Ce2CoCuGe4 (space group Amm2, orthorhombic) by r²SCAN+rVV10 => mean atomic volume 18.7 A^3/atom
Fr3As2Cl9 (space group Pnma) by DFT (r2SCAN) => mean atomic volume 31.8 A^3/atom
AuGeTe (space group P-3m1, trigonal) by r²SCAN+D4 => ρ_calc 7.83 g cm⁻³, E_compound − E_competing phases 207 meV/atom, density of states at the Fermi energy 0.18 per eV per atom
TaFeGe (space group Pnma, orthorhombic), (101) slab by DFT (r2SCAN) (remark: on (101), with the saddle 0.09 eV below the gas) => r²SCAN barrier height Eb for dissociative chemisorption of gaseous H2 0 eV
hexagonal FeInO3 (space group P63/mmc) by r²SCAN+rVV10 => net spin moment 0.00 μ_B/atom
cadmium thiogermanate (Cd4GeS6) (space group Cc, monoclinic) by HSEsol => net spin moment 0.00 μ_B/atom
Cu3Te2 (space group P21/m) by DFT (r2SCAN) => bulk modulus B0 50 GPa
Cs2HfF6 (space group P-3m1), (0001) surface by the study of adsorption in HSE06 (starting from r²SCAN+rVV10's structures) => hybrid-DFT (HSE06) adsorption energy for *H 2.28 eV
HfTi2C3 (space group Immm, orthorhombic), (103) slab by DFT (r2SCAN) => specific surface energy 1.77 J/m²
Ag3InGa2Se6 (space group I-4, tetragonal), interstitial Na atom (Na(i)) by a hydrogen-like model (on r²SCAN+rVV10's band mass) (remark: a hydrogen-like estimate) => DD-RSH-CAM donor ionization energy 0.01 eV, deepest defect level from the nearest band edge (DD-RSH-CAM) 0.01 eV
CuAl15Sn8O32 (space group P1, triclinic) by DFT (r2SCAN) => ρ_calc 4.10 g cm⁻³, E_compound − E_competing phases 145 meV/atom, energy of cohesion 5.67 eV/atom
Ag3Sn2Ge3P6 (space group I-43m, cubic), (110) slab by DFT (r2SCAN) (remark: perhaps lowered by a distortion) => specific surface energy 0.87 J/m²
Ti7VO16 (space group Immm, orthorhombic) by r²SCANh => calculated band gap 2.13 eV; vs experimental value: Ti0.875V0.125O2 (alloy, I41/amd): band gap 2.59 eV (295 K, diffuse reflectance)
CuHg2BSe4 (space group I-4, tetragonal), Cu self-interstitial (Cu(i)) by a hydrogen-like model (on r²SCAN's band mass) (remark: a hydrogen-like estimate) => HSE06 donor ionization energy 0.00 eV, HSE06 ionization energy of the deepest defect level, measured from the nearer band edge 0.00 eV
CdInSbTe (space group R3m) by r²SCAN+rVV10 => mean atomic volume 34.7 A^3/atom
InSnO2 (space group R-3m, rhombohedral) by r²SCAN+rVV10 => mean atomic volume 15.6 A^3/atom
CaCu2O4 (space group I4_1/a, tetragonal) by r²SCAN+U => enthalpy of formation -1.59 eV/atom
Ti7Nb8C16Bi (space group P-1) by DFT (r2SCAN) => mean atomic volume 11.1 A^3/atom
TiCrAs (space group P-62m, hexagonal), (11-21) slab by DFT (r2SCAN) (remark: on the CrAs side of (11−21), next to Cr and Ti) => N2 dissociation barrier relative to the adsorbed molecule at the r2SCAN level 0.90 eV, final-state energy for N2 dissociation onto adjacent sites (r2SCAN) -4.42 eV, transition-state (TS) energy for N2 splitting at the r2SCAN level -1.022 eV
neodymium zirconate (Nd2Zr2O7) (space group Fd-3m, cubic) by DFT (PBEsol) => proportion of the positive thermal expansion contribution cancelled by negative-Grüneisen phonons at room temperature in PBEsol 0.00 %
Fe3Pd4 (space group C2/m, monoclinic), (31-1) slab by RPBE => Ead of H using RPBE -0.26 eV, Ead of S using RPBE -1.404 eV, difference in energy of adsorption (H minus S) at the GGA-RPBE level 1.14 eV
Sm3Cu4Sn4 (space group Immm, orthorhombic), (114) slab by DFT (r2SCAN) => specific surface energy 1.12 J/m²
La2PdCu5 (space group Cmcm, orthorhombic), (150) slab by DFT (r2SCAN) => specific surface energy 1.01 J/m²
Y2Mo4O15 (space group P21/c) by hybrid DFT (HSE06) => calculated smallest direct gap 4.86 eV
Fe12Rh (space group R-3, rhombohedral) by DFT (r2SCAN) => G-modulus 65 GPa, elastic modulus (E) 174 GPa
Mg2OSe (space group I-42d, tetragonal) by DFT (r2SCAN) => calculated band gap 2.37 eV
TaWB2 (space group Amm2), (111) surface by DFT (r2SCAN) => specific surface energy 2.76 J/m²
Ir3Si2 (space group P-3m1, trigonal) by DFT (r2SCAN) => orientationally averaged coefficient of linear thermal expansion αL at room temperature from fully quasiharmonic r²SCAN calculations 7.5 ppm/K, fraction of the positive contribution to thermal expansion canceled by modes with negative Grüneisen parameters at room temperature (r2SCAN) 0.00 %; vs experimental value: Ir3Si2 (P63/mmc): linear thermal expansion coefficient 8.33 10⁻⁶/K (powder, 298 to 1373 K, high-temperature X-ray diffraction)
Sc3Se2S (space group Immm, orthorhombic) by DFT (r2SCAN) => ρ_calc 4.61 g cm⁻³, E_compound − E_competing phases 47 meV/atom, energy of cohesion 5.25 eV/atom, density of states at the Fermi energy 0.50 per eV per atom
Co2Sn13 (space group P-1, triclinic), (001) slab, no spin by DFT (r2SCAN) => E_vac − EF 4.12 eV
ScTi2N3 (space group Immm) by DFT (r2SCAN) (remark: 100% if the elements aren't told apart) => fraction of the Wulff shape covered by the predominant {hkl} family 67 %
ScCu4Zn8 (space group I4/mmm) by DFT (r2SCAN) => mean atomic volume 13.8 A^3/atom